DFT (PBE) gives the (11-20) facet of ordered In₀.₅Al₀.₅Sb (R3m) (d_slab = 6.8 Å) a calculated bandgap energy of 0.2 eV.
DFT (PBE) predicts that the (0001) facet of hcp Ti (d_slab = 6.9 Å) has a calculated bandgap energy of 0.0 eV. Measurements on bulk Ti (P63/mmc) find a band gap of 0 eV (a metal, no gap).
DFT (LDA) gives Sc₂AlN₃ (Immm) a calculated bandgap energy of 0.4 eV.
DFT (PBE) gives ordered Rb₀.₅K₀.₅H (R-3m) a calculated bandgap energy of 3.1 eV.